First-principles data

Q: What does DFT (PBEsol) give for rhombohedral ordered GeTe$_{0.25}$Se$_{0.75}$ (R3m, rhombohedral)?
A: The bulk modulus K is 48 GPa.
Measurements on GeTe0.25Se0.75 (alloy, P63mc) find a bulk modulus of 20 GPa (synchrotron powder XRD in a diamond anvil cell).

Task: estimate the r2SCAN meta-GGA result for cubic ordered LaSe$_{0.75}$S$_{0.25}$ (Pm$\bar{3}$m, cubic).
Answer: bulk modulus K 76 GPa

Task: estimate the DFT (PBEsol) result for tetragonal CaAg$_2$GeO$_4$ (I$\bar{4}$2m, tetragonal).
Answer: bulk modulus K 95 GPa

Task: estimate the r2SCAN+rVV10 result for In3GaSb4 (P-43m).
Answer: bulk modulus K 47 GPa

Q: What does DFT (PBE) give for B2 TiCo (Pm$\bar{3}$m, cubic)?
A: The bulk modulus K is 164 GPa.
When it is measured, the bulk modulus is 154 GPa.

Q: What does DFT (PBEsol) give for Cd2ZnSe3 (P3m1)?
A: The bulk modulus K is 55 GPa.

Task: estimate the PET-OMAD-S (machine-learned potential) result for InGaPSb (P3m1) (on the lattice of InGaAsSb).
Answer: bulk modulus K 41 GPa

Task: estimate the MACE-MPA-0 (machine-learned potential) result for tetragonal LiCdH$_2$ (P4/mmm, tetragonal).
Answer: bulk modulus K 35 GPa

Q: What does PBE+D3(BJ) give for 1T-TaSe$_2$ (cell parameters taken from HfSe$_2$)?
A: The bulk modulus K is 22 GPa.
Measurements on unstrained TaSe2 (phase not stated) find a bulk modulus of 44 GPa.

Task: estimate the MACE-MPA-0 (machine-learned potential) result for trigonal Sn$_2$Ge$_5$Si$_5$ (P3m1, trigonal).
Answer: bulk modulus K 70 GPa

Q: What does DFT (PBEsol) give for anatase-type ZrO$_2$?
A: The bulk modulus K is 184 GPa.
Experiment gives ZrO2 (ZrO2 type, 7-coordinated, P21/c) a bulk modulus of 210 GPa.

Q: What does DFT (PBE) give for B2 MgAu (Pm-3m)?
A: The bulk modulus K is 83 GPa.

Q: What does PET-OMat-S (machine-learned potential) give for rhombohedral PtCu$_2$Co$_2$ (R3m, rhombohedral)?
A: The bulk modulus K is 177 GPa.

Q: What does MACE-MPA-0 (machine-learned potential) give for tetragonal Ba$_2$ZrSnO$_6$ (P4/mmm, tetragonal)?
A: The bulk modulus K is 138 GPa.

Task: estimate the PET-MAD-S 1.6 (machine-learned potential) result for hexagonal Ti$_2$Al$_3$C$_4$ (P6$_3$/mmc, hexagonal).
Answer: bulk modulus K 174 GPa

Task: estimate the MACE-MPA-0 (machine-learned potential) result for orthorhombic ordered Hf$_{0.25}$Zr$_{0.25}$Ti$_{0.5}$N (Cmme, orthorhombic).
Answer: bulk modulus K 258 GPa

Q: What does r2SCAN meta-GGA give for Heusler TiRu2Al (Fm-3m)?
A: The bulk modulus K is 228 GPa.

Q: What does optB88-vdW give for trigonal Ge$_3$BrI$_5$ (P3m1, trigonal)?
A: The bulk modulus K is 18 GPa.

Task: estimate the SevenNet-0 (machine-learned potential) result for rhombohedral InScO$_3$ (R3c, rhombohedral).
Answer: bulk modulus K 158 GPa

Q: What does PBE+D3(BJ) give for CdSe (P63/mmc)?
A: The bulk modulus K is 53 GPa.
As measured, CdSe (P63mc) has a bulk modulus of 53.4 GPa.

Task: estimate the r2SCAN meta-GGA result for LuYAl2O6 (Imm2).
Answer: bulk modulus K 209 GPa

Q: What does Stillinger-Weber (force field) give for CdHg4S5 (I-4m2)?
A: The bulk modulus K is 67 GPa.

Q: What does MACE-MPA-0 (machine-learned potential) give for TaWNi3Cu (R3m)?
A: The bulk modulus K is 250 GPa.

Q: What does PET-MAD-S 1.6 (machine-learned potential) give for Ta2W2MoN5 (P3m1)?
A: The bulk modulus K is 288 GPa.

Q: What does PET-OMAD-S (machine-learned potential) give for tetragonal Ti$_2$NbW$_3$Al$_{10}$ (P4mm, tetragonal)?
A: The bulk modulus K is 139 GPa.

Q: What does DFT (PBE) give for trigonal ScYN$_2$ (P3m1, trigonal)?
A: The bulk modulus K is 130 GPa.

Q: What does MACE-MPA-0 (machine-learned potential) give for cubic TiB (Fm-3m) (on the lattice of TiC)?
A: The bulk modulus K is 346 GPa.

Task: estimate the PET-MAD-S 1.6 (machine-learned potential) result for cubic Mg$_2$PdAl (F$\bar{4}$3m, cubic).
Answer: bulk modulus K 80 GPa

Q: What does DFT (PBE) give for trigonal Al$_3$P$_2$As (P3m1, trigonal)?
A: The bulk modulus K is 77 GPa.

Q: What does MACE-MPA-0 (machine-learned potential) give for cubic ordered Sn$_{0.125}$Ge$_{0.875}$ (P$\bar{4}$3m, cubic)?
A: The bulk modulus K is 65 GPa.

Q: What does DFT (PBEsol) give for trigonal TaWC (P3m1, trigonal)?
A: The bulk modulus K is 301 GPa.

Task: estimate the PET-OMat-S+D3(BJ) (machine-learned potential) result for hexagonal Al$_3$PAs$_2$ (P6$_3$mc, hexagonal).
Answer: bulk modulus K 78 GPa